Calculated properties

Compound	Space group	Case	measured	Method	Remark	Mean atomic volume [Å³ per atom]
barium radium lead fluoride (BaRa₂PbF₈)	P4/mmm, tetragonal	-	-	r2SCAN meta-GGA	-	20.1
Mg2CdHgSSe3	Amm2	-	-	MACE-MPA-0 (machine-learned potential)	-	27.9
nine-layer rhombohedral BaO₃Ru	-	-1.6% uniaxial strain parallel to [0001]	unstrained BaO3Ru (R-3m): volume 13.78 Å³/atom (diffraction)	SOGGA11	-	14.2
CoAlGe	P4/nmm	+2% biaxial strain in the (110) plane	-	DFT (PBEsol)	-	14.2
V-W-Al compound V₄WAl	P4/mmm, tetragonal	-	-	PET-OMat-S (machine-learned potential)	-	14.2
BC₃Hf₂Zr₄	C2, monoclinic	-	-	DFT (PBEsol)	doubtful: it relaxed to a cell whose proportions differ from the given one's by over 8%	15.4
CaSnS2	P4/mmm	+1.5% biaxial strain in the (001) plane	-	r2SCAN meta-GGA	-	24.5
GePdS₄	P2/m, monoclinic	at p = 2 GPa	-	vdW-DF-C09	-	17.9
super-Cmcm InSb	-	-	InSb (F-43m): volume 33.98 Å³/atom (diffraction)	DFT (PBEsol)	-	27.0
Al-Mo-W-Co compound Al₆MoWCo₄	I4/mmm, tetragonal	-	-	PET-OMat-S (machine-learned potential)	-	12.8
niobium nickel aluminum germanide (Nb₂Ni₄Al₃Ge₃)	I4/mmm, tetragonal	-	-	r²SCAN+rVV10	-	13.3
HgSe₂Te₂Zn₃	P3m1, trigonal	-1.5% uniaxial strain parallel to [11-20]	-	r2SCAN meta-GGA	-	27.0
copper mercury gallium sulfide (CuHg₂GaS₄)	I-42m, tetragonal	-	-	MS1	-	22.3
gold chromium sulfide (AuCrS₂)	R-3m, rhombohedral	-	AuCrS2 (R3m): volume 18.78 Å³/atom (diffraction)	DFT (PBEsol)	-	18.3
Li-Ti-Pt-In compound LiTiPtIn	F-43m, cubic	-	-	r2SCAN meta-GGA	-	15.8
iridium boride (Ir₂B₃)	P6₃/mmc, hexagonal	-	-	HSE06 hybrid DFT	-	10.0
Lu2ZnTiO6	R-3	-	-	SevenNet-0 (machine-learned potential)	-	12.0
Sb₂Se₂Te	R3m, rhombohedral	-2.4% uniaxial strain parallel to [1-100]	unstrained Sb2Se2Te (R3m): volume 28.79 Å³/atom (diffraction)	DFT-LDA	-	27.0
As₃GaIn₃Sb	P3m1, trigonal	-	-	HSE06 hybrid DFT	-	28.7
F₃PS	Pmn2₁, orthorhombic	-	-	r²SCAN+D4	-	18.4
rubidium palladium oxide (Rb₂PdO₂)	Immm, orthorhombic	-	-	TM	-	17.7
V-Mo-W compound V₆Mo₃W	Amm2, orthorhombic	-	-	HSEsol	-	13.6
Ba2ScBiO6	R-3	+2% biaxial strain in the (0001) plane	-	HSE06 hybrid DFT	-	15.0
Rh-Ir compound RhIr	P-3m1, trigonal	-	-	rSCAN	-	14.1